First-principles data

Compound  Symmetry  Case  Method  Remark  Result  expt.
TaP  I41md  +2% uniaxial strain along [001]  r²SCAN  -  length of lattice vector a 3.304 Å; unit cell dimension c 11.64 Å; density 11.07 g/cm^3; avg. NN distance rNN 2.534 Å; shortest Ta–X distance (X in the first shell) 2.534 Å; longest Ta–X distance (X = first-shell neighbor) 2.540 Å  unstrained TaP (I41md): a = 3.317, c = 11.33 Å; unstrained TaP (NbAs type, I41md): density 10.9 g/cm³
Cd2ZnS2Se  Cmc21  -  r²SCAN  -  length of lattice vector a 12.24 Å; b 7.128 Å; unit cell dimension c 6.716 Å; density 4.912 g/cm^3; avg. NN distance rNN 2.425 Å  -
PICl6  P-421m  at 4 GPa  HSE06+D3  -  length of lattice vector a 8.708 Å; unit cell dimension c 5.366 Å; density 3.025 g/cm^3; avg. NN distance rNN 2.146 Å; shortest I–X distance (X in the first shell) 2.505 Å; longest I–X distance (X = first-shell neighbor) 2.505 Å  PICl6 (tetragonal, P-421m) at ambient pressure: density 2.53 g/cm³ (single crystal, X-ray density from lattice constants, X-ray diffraction); PICl6 (P-421m) at ambient pressure: a = 9.26, c = 5.68 Å (crystal structure determination)
Sn2S3Se  P-1  -1.2% biaxial strain in the (001) plane  r²SCAN+D3(BJ)  -  length of lattice vector a 6.402 Å; b 7.310 Å; unit cell dimension c 7.400 Å; density 4.818 g/cm^3; avg. NN distance rNN 2.580 Å; shortest Se–X distance (X in the first shell) 2.672 Å  -
C6F4I2  P21/c  at 1 GPa  HSE06+D3  -  length of lattice vector a 7.895 Å; b 5.920 Å; unit cell dimension c 8.857 Å; density 3.275 g/cm^3; avg. NN distance rNN 1.464 Å; shortest C–X distance (X in the first shell) 1.336 Å  C6F4I2 (P21/c): a = 6.219, b = 11.617, c = 5.788 Å (180 K, X-ray diffraction, on the paper's own axes)
hexagonal plutonium sesquioxide  -  +1.2% uniaxial strain along [11-20]  PBEsol  -  length of lattice vector a 3.718 Å; unit cell dimension c 5.811 Å; density 12.68 g/cm^3; avg. NN distance rNN 2.313 Å; shortest O–X distance (X in the first shell) 2.255 Å; longest O–X distance (X = first-shell neighbor) 2.588 Å  Pu2O3 (A-type rare earth oxide, P-3m1): a = 3.84, c = 5.957 Å; unstrained Pu2O3 (β, hexagonal, P-3m1): density 11.789 g/cm³ (X-ray density for Pu atomic weight 244)
Ta3NbMo2  P4/mmm  -  r²SCAN  -  length of lattice vector a 3.238 Å; unit cell dimension c 9.816 Å; density 13.36 g/cm^3; avg. NN distance rNN 2.791 Å  -
Ba4Zr3TiO12  P4/mmm  at 6 GPa  r²SCAN  -  length of lattice vector a 4.120 Å; unit cell dimension c 16.39 Å; density 6.343 g/cm^3; avg. NN distance rNN 2.202 Å; shortest O–X distance (X in the first shell) 1.914 Å; longest O–X distance (X = first-shell neighbor) 2.109 Å  -
BaSn2O3  C2/c  at 2 GPa  HSE06  -  length of lattice vector a 5.618 Å; b 10.72 Å; unit cell dimension c 8.014 Å; density 5.822 g/cm^3; avg. NN distance rNN 2.149 Å; shortest Sn–X distance (X in the first shell) 2.045 Å  -
CdHg2Se3  F222  -  r²SCAN  doubtful: the k-mesh, or the interpolation on it, may be too coarse  length of lattice vector a 2.822 Å; b 7.928 Å; unit cell dimension c 25.65 Å  -
Zr2S3  C2/m  -  r²SCAN  -  length of lattice vector a 6.289 Å; b 10.89 Å; unit cell dimension c 6.343 Å; density 4.512 g/cm^3; avg. NN distance rNN 2.542 Å; β (conventional cell) 109.3 degrees  Zr2S3 (cubic): density 4.29 g/cm³ (theoretical density)
Al2InGa5As7Sb  Pm  +0.5% uniaxial strain along [001]  r²SCAN  -  length of lattice vector a 7.077 Å; b 4.084 Å; unit cell dimension c 13.68 Å; density 4.967 g/cm^3; avg. NN distance rNN 2.483 Å; shortest Ga–X distance (X in the first shell) 2.442 Å  -